{"formula": "Sn₂CO₂", "sg": "I4̄m2", "xc": "GW (G₀W₀@PBE)", "calculated E_g^dir [eV]": 0.689}
{"formula": "ordered Cd₀.₈Hg₀.₂Se", "sg": "I4̄m2", "xc": "DFT-HSE06", "calculated E_g^dir [eV]": 1.103}
{"formula": "ordered AlAs₀.₅Sb₀.₅", "sg": "P3m1", "case": "(0001)-plane biaxial strain: -2%", "xc": "mBJ", "calculated E_g^dir [eV]": 1.080}
{"formula": "W₄S₂Se₃Te₃", "sg": "P3m1", "xc": "DFT-HSE06", "calculated E_g^dir [eV]": 0.277}
{"formula": "wurtzite SiGe", "sg": "P63mc", "xc": "DFT-HSE06", "calculated E_g^dir [eV]": 1.004}
{"formula": "SnGe₂O₆", "sg": "C2", "case": "at the lattice parameters of SnSi₂O₆", "xc": "HSE06@PBE", "calculated E_g^dir [eV]": 4.450}
{"formula": "ordered Ge₀.₇₅Si₀.₂₅O₂", "sg": "C2", "case": "(010)-plane biaxial strain: -0.8%", "xc": "HSE06@PBE", "calculated E_g^dir [eV]": 5.498}
{"formula": "lonsdaleite elemental silicon", "case": "-2.25% equibiaxial strain in (0001), other strain components zero", "xc": "DFT-r2SCAN", "calculated E_g^dir [eV]": 1.740, "lab value": "unstrained Si (phase not stated): smallest direct gap 3.4 eV (4 K)"}
{"formula": "ordered Sb₂Se₀.₅Te₂.₅", "sg": "P1", "case": "+3% equibiaxial strain in (100), other strain components zero", "xc": "HSE06@PBE", "calculated E_g^dir [eV]": 0.526}
{"formula": "boron antimonide", "case": "2D sheet", "xc": "PBEsol+D3(BJ)", "calculated E_g^dir [eV]": 0.317}
{"formula": "orthorhombic BaCl2", "sg": "Pnma", "xc": "GW (G₀W₀@PBE)", "calculated E_g^dir [eV]": 7.312}
{"formula": "Ga₃PAs₂", "sg": "P3m1", "case": "ordered P3m1 structure with 17% unlike-atom pairs", "xc": "HSE06@PBE", "calculated E_g^dir [eV]": 1.351}
{"formula": "Au₆Cs₄S₅", "sg": "P31m", "case": "-1% strain applied along the [112̄0] axis", "xc": "DFT-PBEsol", "calculated E_g^dir [eV]": 2.255}
{"formula": "SnCaO₂", "sg": "P4mm", "xc": "HSEsol", "calculated E_g^dir [eV]": 2.572}
{"formula": "BiSr₂AsO₆", "sg": "I4/m", "xc": "DFT-PBE", "calculated E_g^dir [eV]": 2.436}
{"formula": "2H-WSSe", "xc": "GW (G₀W₀@PBE)", "remark": "doubtful", "calculated E_g^dir [eV]": 2.200, "lab value": "WSSe (alloy, P63/mmc): optical gap 1.77 eV (1 layer, micro-photoluminescence peak)"}
{"formula": "α-trisilicon tetranitride", "case": "(0001)-plane biaxial strain: -0.75%", "xc": "DFT-HSE06", "calculated E_g^dir [eV]": 6.309, "lab value": "unstrained Si3N4 (P31c): optical gap 5.6 eV (powder, diffuse reflectance edge)"}
{"formula": "Al₂YScO₆", "sg": "R32", "case": "under 4.5 GPa pressure", "xc": "DFT (LDA)", "calculated E_g^dir [eV]": 4.066}
{"formula": "molybdic oxide-II", "xc": "optB88-vdW", "calculated E_g^dir [eV]": 2.699, "lab value": "MoO3 (orthorhombic alpha-MoO3, Pnma): smallest direct gap 3.2 eV (nanostructure, diffuse reflectance spectroscopy)"}
{"formula": "AgLiClBr", "sg": "P4/mmm", "case": "(100)-plane biaxial strain: -1.2%", "xc": "PBE0@PBE", "calculated E_g^dir [eV]": 5.098}
{"formula": "TiSi6C7", "sg": "R3m", "case": "-1.5% uniaxial strain along [0001]", "xc": "vdW-DF-C09", "calculated E_g^dir [eV]": 1.456}
{"formula": "GaScLa₂O₆", "sg": "P2₁/c", "xc": "r2SCANh", "calculated E_g^dir [eV]": 6.029}
{"formula": "SnGeSi₄N₈", "sg": "Pm", "case": "-3% equibiaxial strain in (001), other strain components zero", "xc": "PBE0@PBE", "calculated E_g^dir [eV]": 4.966}
{"formula": "SnAsBr", "sg": "P3m1", "xc": "DFT-HSE06", "calculated E_g^dir [eV]": 1.511}
{"formula": "Mg₂H₂O₃", "case": "2D sheet", "xc": "DFT (LDA)", "remark": "doubtful", "calculated E_g^dir [eV]": 3.771}
{"formula": "VTaK₂O₆", "sg": "Amm2", "case": "(001)-plane biaxial strain: -1.5%", "xc": "DFT-HSE06", "calculated E_g^dir [eV]": 3.895}
{"formula": "Ti₂ZrHfO₈", "sg": "Pmm2", "case": "under 5 GPa pressure", "xc": "PBE+U", "calculated E_g^dir [eV]": 2.935}
{"formula": "zirconium(IV) silicate", "sg": "Cmmm", "xc": "DFT (LDA)", "calculated E_g^dir [eV]": 1.280}
{"formula": "zinc-blende ZnO", "xc": "WC", "calculated E_g^dir [eV]": 0.597, "lab value": "band gap 3.27 eV (zinc blende)"}
{"formula": "LiNO3", "sg": "R-3c", "xc": "PBE0@PBE", "calculated E_g^dir [eV]": 6.402}
{"formula": "tetragonal tungstic oxide", "sg": "P4/nmm", "case": "uniaxially strained by +3% along [110], zero transverse strain", "xc": "HSE06@PBE", "calculated E_g^dir [eV]": 2.154, "lab value": "unstrained WO3 (P21/c): smallest direct gap 3.5 eV (direct optical gap, photoelectrochemical)"}
{"formula": "Zn₃S₂Se", "sg": "P3m1", "case": "(112̄0)-plane biaxial strain: +2.4%", "xc": "HSE06@PBE", "calculated E_g^dir [eV]": 2.099}